DFT results

crystal	symmetry	functional	result	experiment
AmICl	#62	HSE06 hybrid DFT	calculated minimum direct band gap 2.11 eV	-
Y4Co2Zn3	#10	r2SCAN meta-GGA	logarithmic volume derivative of the magnetic moment 1.28; bulk modulus under hydrostatic loading 64.2 GPa	-
GdBiO3	#8	HSE06 hybrid DFT	calculated minimum direct band gap 4.25 eV; calculated band gap including spin-orbit coupling 3.95 eV	GdBiO3 (fluorite-type cubic, Fm-3m): band gap = 2.25 eV (powder, UV-Vis diffuse reflectance)
BiFe(BO3)2	R-3	r2SCAN+U shifted to the HSE06 gap	direct absorption edge (α = 1 μm⁻¹) 3.28 eV; calculated offset of the absorption onset above the band gap 0.11 eV; direct absorption edge (α = 10 μm⁻¹) 3.43 eV; absorption coefficient at 589 nm from direct transitions 0.00 per μm; η_max of an ideal 0.5 μm thick solar cell (direct transitions only) 2.4 %	-